Computed values

When ordered Rb₀.₄K₀.₆Cl in C2/m (+2% biaxial strain in the (001) plane, other dimensions held) is calculated with DFT (PBEsol) (remark: doubtful), the harmonic average of the effective mass of holes over crystal directions is 1.418 m0.
When HgSb₄ in P2₁/c is calculated with DFT (PBE), the average distance from the Hg site to its 6 nearest neighbors is 3.275 Å.
When SnSi₅C₃Ge₃ in P3m1 (+0.5% uniaxial strain along [0001]) is calculated with PET-MAD-S 1.6 (machine-learned potential), the strain energy is 0.293 meV/atom and the longitudinal stress in uniaxial tension (+) or compression (−) is 1.173 GPa.
When Mg₂GeSiN₄ in Pc (+1.5% uniaxial strain along [010], other dimensions held) is calculated with DFT (PBE), the harmonic average of the effective mass of holes over crystal directions is 1.681 m0, the strain energy is 2.156 meV/atom and the longitudinal stress in uniaxial tension (+) or compression (−) is 4.167 GPa.
We ran rev-vdW-DF2 on SnWSe4 in P2/m and found that its density ρ is 7.139 g/cm3, its average distance from each atom to its closest neighbor is 2.581 Å, its a-axis lattice constant is 5.804 Å, its cell length b is 3.585 Å, its length of lattice vector c is 6.923 Å and its conventional unit-cell parameter β is 93.06 deg.
When cubic barium zirconium oxide is calculated with DFT (LDA), the density ρ is 6.426 g/cm3, the average distance from each atom to its closest neighbor is 2.247 Å, the a-axis lattice constant is 4.150 Å and the average distance from the Ba site to its 12 nearest neighbors is 2.934 Å. In experiments on it, the density is 6.24 g/cm³ (cubic perovskite) and a = 4.194 Å (perovskite).
We ran DFT (PBEsol) on cubic perovskite strontium titanium trioxide (-1.6% uniaxial strain along [111]) and found that its mean atomic volume is 12 Å³ per atom. Experiment gives unstrained SrTiO3 (Pm-3m) a volume of 11.91 Å³/atom (diffraction).
We ran DFT (PBE) on Na4AgCl5 in Immm and found that its a-axis lattice constant is 4.027 Å, its cell length b is 5.670 Å, its length of lattice vector c is 20.00 Å, its density ρ is 2.743 g/cm3 and its average distance from each atom to its closest neighbor is 2.825 Å.
When LaScO₃ (lanthanum scandium oxide) in P3m1 is calculated with DFT (PBEsol), the electron effective mass m* is 1.02 m0.
When ordered Ta₀.₇₅Nb₀.₂₅C in Cmmm is calculated with DFT (PBEsol), the DOS within ~0.2 eV of EF is 0.326 states/eV per atom.
When Fe₂CoNi in Cmmm is calculated with MACE-MPA-0 (machine-learned potential), the heat of formation is 0.0 eV per atom.
When Y₂GaAlP₄ in Cm is calculated with PET-OMat-S (machine-learned potential) (remark: without LO-TO splitting), the top zone-centre optical mode is 390 1/cm.